Task: estimate the HSE06 hybrid DFT result for the neutral point defect V_As (next to 3 Al and 1 Ga) in GaAl2As3 (gallium aluminum arsenide) (space group #156) (under +1% of biaxial strain in the (0001) plane ({111} on the underlying cubic axes), 54-atom cell).
Answer: theoretical highest occupied to lowest unoccupied eigenvalue gap 0.234 eV and maximum site-projected spin moment 0.184 μ_B

Task: estimate the DFT-LDA result for 4H-germanium (space group #194).
Answer: theoretical highest occupied to lowest unoccupied eigenvalue gap 0.000 eV

Q: What does DFT (PBEsol) give for the point defect In_Sn (site 2 of 4) in ordered Sn0.5Ge0.5 (space group #156) (under +1% of biaxial strain in the (0001) plane, 25% In)?
A: The theoretical highest occupied to lowest unoccupied eigenvalue gap is 0.000 eV.

Task: estimate the WC result for the point defect Bi_W in a sheet of WTe2 (tungsten ditelluride) (under -0.75% of biaxial strain in its plane, 25% Bi).
Answer: theoretical highest occupied to lowest unoccupied eigenvalue gap 0.000 eV

Q: What does DFT (PBEsol) give for the neutral point defect V_P (site 2 of 5) in Ga6P5As (space group #156) (36-atom cell) (remark: doubtful: the moment doesn't fit the electron count, so bands are partly filled on this k-mesh)?
A: The theoretical highest occupied to lowest unoccupied eigenvalue gap is 0.000 eV.

Q: What does DFT (PBEsol) give for kesterite Cu2ZnSnSe4 (space group I-4) (remark: doubtful: the k-points may have missed a band edge, or a crossing of bands)?
A: The theoretical highest occupied to lowest unoccupied eigenvalue gap is 0.027 eV.

Task: estimate the DFT-LDA result for Ga2TeSe (space group P3m1).
Answer: theoretical highest occupied to lowest unoccupied eigenvalue gap 0.147 eV and theoretical largest E_g near the Fermi energy 0.203 eV
When GaTe0.5Se0.5 (alloy, monoclinic, C2/m) is measured, the band gap is 1.8 eV (nanostructure, photoluminescence).

Q: What does DFT (PBE) give for the neutral point defect H_i in ordered In0.5Ga0.5N (space group #115) (32-atom cell)?
A: The theoretical highest occupied to lowest unoccupied eigenvalue gap is 0.000 eV.

Q: What does HSE06@PBE give for a neutral Se vacancy (site 1 of 2) in Cd2SSe (space group P3m1) (32-atom cell)?
A: The theoretical highest occupied to lowest unoccupied eigenvalue gap is 1.939 eV.

Q: What does DFT (PBE) give for the point defect Zn_In (next to 1 As and 3 Sb) in In2AlAsSb2 (space group #156) (1 in 8)?
A: The theoretical highest occupied to lowest unoccupied eigenvalue gap is 0.000 eV.

Task: estimate the LAK result for the point defect Sb_Sn in SnPb2Se2Te (space group #12) (1 in 5).
Answer: theoretical highest occupied to lowest unoccupied eigenvalue gap 0.000 eV

Q: What does HSE03 give for the point defect Bi_Ge in ordered ZnSi0.5Ge0.5As2 (space group #82) (1 in 4)?
A: The theoretical highest occupied to lowest unoccupied eigenvalue gap is 0.000 eV.

Q: What does PBE+D3(BJ) give for ordered Ga0.375Al0.625As0.5Sb0.5 (space group #156)?
A: The theoretical highest occupied to lowest unoccupied eigenvalue gap is 0.000 eV.

Task: estimate the r²SCAN+D3(BJ) result for the point defect I_S (site 2 of 6) in ordered SnS1.5Se0.5 (space group #156) (16.7% I).
Answer: theoretical highest occupied to lowest unoccupied eigenvalue gap 0.000 eV

Task: estimate the PBEsol0 result for the neutral point defect V_N (next to 3 Si and 1 Zn) in ZnSiN2 (zinc silicon nitride) (space group #160) (under -1.2% of biaxial strain in the (0001) plane (on the ordered crystal's own axes), 28-atom cell).
Answer: theoretical highest occupied to lowest unoccupied eigenvalue gap 0.000 eV, net spin magnetic moment per cell 1 μ_B and maximum site-projected spin moment 0.096 μ_B

Task: estimate the DFT (PBE) result for In3AsSb2 (space group #44).
Answer: theoretical highest occupied to lowest unoccupied eigenvalue gap 0.000 eV

Q: What does LAK give for ordered GaSb0.25As0.75 (space group #156)?
A: The theoretical highest occupied to lowest unoccupied eigenvalue gap is 0.000 eV.

Q: What does PBE+D3(BJ) give for the point defect Br_Te in ordered In0.75Ga0.25Te0.25Se0.75 (space group #156) (1 in 4)?
A: The theoretical highest occupied to lowest unoccupied eigenvalue gap is 0.000 eV.

Task: estimate the HSE06 hybrid DFT result for the neutral point defect V_As in cubic boron arsenide (54-atom cell).
Answer: theoretical highest occupied to lowest unoccupied eigenvalue gap 0.000 eV and maximum site-projected spin moment 0.097 μ_B

Q: What does r2SCAN meta-GGA give for the neutral point defect V_Hg (next to 1 S and 3 Te) in ordered HgS0.5Te0.5 (space group #186) (32-atom cell)?
A: The theoretical highest occupied to lowest unoccupied eigenvalue gap is 0.000 eV.

Task: estimate the DFT (PBEsol) result for the point defect Bi_Te in ordered CdSe0.5Te0.5 (space group #31) (25% Bi).
Answer: theoretical highest occupied to lowest unoccupied eigenvalue gap 0.000 eV

Task: estimate the HSE06 hybrid DFT result for C (carbon) (space group #166).
Answer: theoretical highest occupied to lowest unoccupied eigenvalue gap 0.052 eV

Task: estimate the DFT (PBEsol) result for Ga2NP (space group P3m1).
Answer: theoretical highest occupied to lowest unoccupied eigenvalue gap 0.000 eV

Task: estimate the revPBE result for the neutral point defect V_Ge (next to 2 Ge and 2 Si) in ordered Ge0.75Si0.25 (space group #115) (32-atom cell).
Answer: theoretical highest occupied to lowest unoccupied eigenvalue gap 0.000 eV

Task: estimate the DFT-LDA result for the neutral point defect Pb_Te in SnPbSeTe (space group #129) (32-atom cell).
Answer: theoretical highest occupied to lowest unoccupied eigenvalue gap 0.000 eV

Q: What does GFN1-xTB (tight binding) give for a neutral Ge vacancy in SiGe (space group Pmma) (32-atom cell)?
A: The theoretical highest occupied to lowest unoccupied eigenvalue gap is 0.000 eV.

Task: estimate the DFT (PBE) result for a neutral P vacancy (next to 4 Nb and 2 Ta) in TaNbP2 (space group Imm2) (36-atom cell).
Answer: theoretical highest occupied to lowest unoccupied eigenvalue gap 0.000 eV

Q: What does HSEsol give for the neutral point defect V_Te (site 2 of 6) in Sb2STe2 (space group #156) (45-atom cell)?
A: The theoretical highest occupied to lowest unoccupied eigenvalue gap is 0.100 eV.

Task: estimate the GFN1-xTB (tight binding) result for the neutral point defect Cu_i in ordered W0.5Mo0.5S2 (space group #187) (under +3% of biaxial strain in the (0001) plane, 24-atom cell).
Answer: theoretical highest occupied to lowest unoccupied eigenvalue gap 0.000 eV

Q: What does HSEsol give for a neutral Sn-on-Ge antisite (site 2 of 3) in SnGe7 (space group I-42m) (32-atom cell)?
A: The theoretical highest occupied to lowest unoccupied eigenvalue gap is 0.071 eV.

Q: What does DFT (PBEsol) give for Cs2InTlH6 (cesium indium thallium hydride) (space group #225)?
A: The theoretical highest occupied to lowest unoccupied eigenvalue gap is 0.000 eV.

Task: estimate the HSEsol result for vanadium incorporated on the titanium sublattice in ordered PbZr0.5Ti0.5O3 (space group #99) (1 in 4).
Answer: theoretical highest occupied to lowest unoccupied eigenvalue gap 2.881 eV, net spin magnetic moment per cell 1 μ_B and maximum site-projected spin moment 0.718 μ_B